DFT results

Ca₃La₂Ge₃ (P6₃/mcm) | r²SCAN | calculated density 4.26 g/cm3 | cohesive energy 4.00 eV/atom | density of states at the Fermi level 0.122 per eV per atom
Rb₆OSe₂ (P-3m1) | the Bethe-Salpeter equation (on r2SCAN's bands) | BSE-calculated electron–hole binding energy of the lowest-lying spin-singlet exciton 0.598 eV | splitting between the lowest singlet and the lowest bright exciton 0.000 meV | total oscillator strength of the first bright excitonic transition 0.21 per nm³ | exciton singlet–triplet splitting 33.7 meV
RbCu3Br4 (I222) | r2SCAN+rVV10 | magnetic moment per atom 0.00 μB per atom
Li₃BiTe₃ (R3c) | r2SCAN+rVV10 | volume per atom 28.3 Å³ per atom
NiAlSi₂ (P3m1) | r2SCAN+rVV10 | calculated density 3.85 g/cm3 | energy above the convex hull of competing phases 25 meV per atom | cohesive energy 4.94 eV/atom | density of states at the Fermi level 0.26 per eV per atom
antifluorite Rb₂Se (Fm-3m) | r²SCAN | calculated density 3.18 g/cm3 | energy above the convex hull of competing phases -180 meV per atom | cohesive energy 2.60 eV/atom; vs observed: density 3.22 g/cm³, cohesive energy 2.78 eV per atom (heats of formation)
senarmontite (Sb₂O₃) | HSE | calculated minimum vertical gap between the valence and conduction bands 4.51 eV; vs observed: Sb2O3 (Pccn): optical gap 3.32 eV (taking the transition as direct, at an unstated temperature, by diffuse reflectance, on a powder)
LiRh (Pm-3m) | r²SCAN (remark: the magnetic order is undecided) | largest atomic magnetic moment 0.37 μB | μ_0M 0.18 T | absolute value of the spin polarization at E_F 35 % | E(lowest non-FM order) − E(FM) 3 meV per magnetic atom
Li₂Hg₃PbBi₄ (P4/mmm) | r²SCAN | E_form -0.11 eV/atom
Ba₂OI₂ (Ibam) | r2SCAN+rVV10 | calculated density 5.10 g/cm3 | energy above the convex hull of competing phases -40 meV per atom | cohesive energy 4.55 eV/atom
SrSeO₃ (P2₁/m) | r2SCAN+rVV10 | frequency of the highest optical mode at q = 0 neglecting LO–TO splitting 812 cm^-1 | position of the strongest Raman peak between 700 and 1400 cm⁻¹ 740 cm^-1 | absolute Raman efficiency of the dominant line in the 700–1400 cm⁻¹ window 296.3 10⁻⁹ per cm and steradian | differential Raman cross-section per unit volume summed over all non-LO lines between 700 and 1400 cm⁻¹ 612.0 10⁻⁹ per cm and steradian | fraction of the full spectrum's integrated Raman intensity due to the strongest line from 700 to 1400 cm⁻¹ 38 %
Zr₂TiGeO₈ (I-4) | r²SCAN | high-frequency dielectric constant 5.05 | lowest optical phonon frequency 154 cm^-1 | highest Γ-point phonon frequency including LO–TO splitting 834 cm^-1 | maximum principal refractive index n_max 2.29 | maximum principal-axis Born charge Z* for Zr 5.95 e
Na₅CaRh₂Ge₂ (P4mm) | r2SCAN, for the best-conducting or the mean polarisation | lowest plasmon energy (best-conducting or mean polarization) 6.61 eV
LiPd2Al4 (R-3m) | r²SCAN | plasma energy (minimum over polarisation directions) 7.47 eV | integrated solar absorptance A_sol of an optically flat surface 25 % | localised surface plasmon Q factor (−ε_1/ε_2) for 633 nm light 3.33 | reflectivity at 633 nm 84 % | light transmittance τ_v of a layer of thickness 10 nm under daylight illumination 69 %
AgMgF₃ (R-3c) | r2SCAN+rVV10 | volume per atom 11.7 Å³ per atom
Pr3HoO4Te2 (P4mm), temperature: 300 | Boltzmann equation in PET-OMat, on a structure that the potential relaxed and DFT didn't | average lattice thermal conductivity at 300 K from the Boltzmann transport equation with a machine-learned potential 5.78 W m⁻¹ K⁻¹ | κ_L along the highest-κ_L direction (BTE, MLIP, 300 K) 7.95 W m⁻¹ K⁻¹ | smallest principal value of the MLIP-based BTE lattice thermal conductivity tensor at 300 K 1.45 W m⁻¹ K⁻¹ | MLIP-based Boltzmann-transport lattice thermal conductivity anisotropy (highest/lowest direction) at 300 K 5.49 | mean phonon thermal conductivity κ_ph at 300 K for isotopically pure material (Boltzmann transport, machine-learned force field) 5.86 W m⁻¹ K⁻¹ | avg. phonon linewidth/frequency (300 K, BTE, ML potential) 1.5 %
antifluorite Rb2Te (Fm-3m) | HSE | calculated minimum vertical gap between the valence and conduction bands 2.85 eV
LiCa2CuSb4 (P-4m2) | r2SCAN+rVV10, for the best-conducting or the mean polarisation | lowest plasmon energy (best-conducting or mean polarization) 2.72 eV
LiScCu2Al4 (I4/mmm) | r²SCAN | calculated density 3.90 g/cm3 | energy above the convex hull of competing phases 90 meV per atom | cohesive energy 3.76 eV/atom | density of states at the Fermi level 0.29 per eV per atom
Zr₂Be (I4/mcm) | GGA-PBEsol | superconducting coherence length in the clean limit 22 nm | λ × mean-squared phonon energy 445 meV² | superconducting gap variation over the Fermi surface 26 % | London magnetic penetration depth of the defect-free crystal 78 nm | logarithmically averaged phonon energy ħω_log 16.5 meV
Li₂BaAs₂ (I4/mmm) | r2SCAN+rVV10, without spin-orbit coupling, averaged at 300 K | avg. m_h* 0.47 m0
Cs₇AuC₅₈ (P2/m) | GGA-PBEsol | volume per atom 14.1 Å³ per atom
LiGeBr3 (R-3) | r2SCAN+rVV10 (remark: without LO-TO splitting) | maximum zone-center phonon frequency (no LO-TO splitting) 249 cm^-1
MgPdO3 (R-3), temperature: 300 | PET-OMAD, anharmonic (SCPH), on a structure that the potential relaxed and DFT didn't | lowest static mode wavenumber in the superlattice at 300 K from SCPH using a machine-learned force field 77 cm^-1 | SCPH static frequency of the lowest cell-doubling phonon at 300 K with an MLIP 98 cm^-1 | anharmonicity measure σ^A at 300 K (SCPH, MLIP) 0.19 | F_vib(300 K, SCPH, MLIP) 53.3 meV per atom | SCPH stabilisation temperature with a machine-learned force field 0.0 K